Sn2PtS4Se2 (P3m1) by HSE06+D3(BJ) => C13 24.03 GPa, C33 37.63 GPa, C44 17.54 GPa, ν (Hill average) 0.242
RhTaZr2 (P4/mmm) by HSE06 => calculated bandgap 0.00 eV
Pb3Pt4Ti4Si (Pmm2) by PBEsol => enthalpy of formation -0.62 eV/atom
YCdCsF6 (P312) by PET-MAD-S 1.6 (machine-learned potential) => C44 11.33 GPa, ν (Hill average) 0.349, polycrystalline longitudinal elastic wave velocity vl 3.228 km/s, S-wave velocity of the polycrystalline material 1.556 km/s, θD^el 186.7 K
BiNbO4 (bismuth niobate) (Cmc2_1) by mTASK => calculated lowest direct bandgap 3.678 eV [measured: BiNbO4 (P-1): optical gap = 3.36 eV (at an unstated temperature, by diffuse reflectance, on a polycrystal)]
VMgO3 (Cmcm), (100) biaxial strain, ε = +1.6% by PBEsol+SOC => calculated bandgap 1.00 eV
Al2CuNiPt2Ti2 (P-4m2) by MS-PBEl => atomic volume 14.1 A^3/atom
In5PAs4 (I-4m2), under biaxial strain of +2.4% in the (001) plane, other dimensions fixed by PBEsol (remark: without LO-TO splitting) => maximum zone-center phonon frequency (no LO-TO splitting) 281 cm-1